Task: estimate the DFT-PBEsol result for ZnTi4N3 [P63/mmc].
Answer: volume 11.0 Å³ per atom

Q: What does HSEsol give for ordered Mg0.5Cd0.5Te0.1875Se0.75S0.0625 [C2]?
A: The volume is 27.7 Å³ per atom.

Task: estimate the r2SCAN+rVV10 result for SrSnS3 [Pnma].
Answer: volume 22.6 Å³ per atom

Q: What does DFT-r2SCAN give for YNiGe3 [Cmmm]?
A: The volume is 17.9 Å³ per atom.

Q: What does r2SCAN+rVV10 give for Ba3Pt [Cmmm]?
A: The volume is 50.1 Å³ per atom.

Q: What does r2SCAN+rVV10 give for In4AsTe3 [I4/mmm]?
A: The volume is 27.8 Å³ per atom.

Experiment gives Al5C3N (P63mc) a volume of 11.22 Å³/atom (diffraction).
Task: estimate the DFT-HSE06 result for Al5C3N [P63mc].
Answer: volume 11.2 Å³ per atom

Task: estimate the DFT-r2SCAN result for Ta7B4C4 [Immm].
Answer: volume 10.8 Å³ per atom

Task: estimate the r2SCAN+rVV10 result for GaZrSe [P4/nmm].
Answer: volume 19.2 Å³ per atom

Q: What does DFT-r2SCAN give for Ag7Al3 [C2/m]?
A: The volume is 16.5 Å³ per atom.

When Ni2In3 (P-3m1) is measured, the volume is 17.65 Å³/atom (diffraction).
Q: What does r2SCAN+rVV10 give for Ni2In3 [P-3m1]?
A: The volume is 17.4 Å³ per atom.

Q: What does DFT-r2SCAN give for ordered Sr0.5Ca0.5La4Si3O13 [P3]?
A: The volume is 13.9 Å³ per atom.

Task: estimate the HSE06+D3 result for Y11ScIn12S36 [Pm].
Answer: volume 25.9 Å³ per atom

Task: estimate the DFT-r2SCAN result for BaMn3O6 [P21/c].
Answer: volume 12.8 Å³ per atom

Q: What does DFT-r2SCAN give for LaAlTeO6 [P-31c]?
A: The volume is 13.0 Å³ per atom.

Task: estimate the r2SCAN+D4 result for SbSe2 [R-3m].
Answer: volume 26.3 Å³ per atom

Q: What does r2SCANh give for Li5YS4 [P2/m]?
A: The volume is 17.4 Å³ per atom.

Task: estimate the DFT-r2SCAN result for Zr4BN3 [Pm-3m] (non-spin-polarized).
Answer: volume 12.6 Å³ per atom

Q: What does BEEF-vdW give for Cu2ZrSn [P63/mmc]?
A: The volume is 17.5 Å³ per atom.

Task: estimate the DFT-r2SCAN result for La3Cd [Pm-3m].
Answer: volume 32.5 Å³ per atom

Q: What does DFT-r2SCAN give for SrCa2As2 [P-3m1]?
A: The volume is 30.6 Å³ per atom.

Q: What does vdW-DF3-opt2 give for PbSb4Te7 [P-3m1]?
A: The volume is 32.8 Å³ per atom.

In experiments on (C4H4N2)(C2I2) (P-1), the volume is 15.73 Å³/atom (293 K, diffraction).
Task: estimate the r2SCAN+rVV10 result for (C4H4N2)(C2I2) [P-1].
Answer: volume 15.1 Å³ per atom

Task: estimate the r2SCAN+rVV10 result for BaPt2O6 [P-31m].
Answer: volume 15.1 Å³ per atom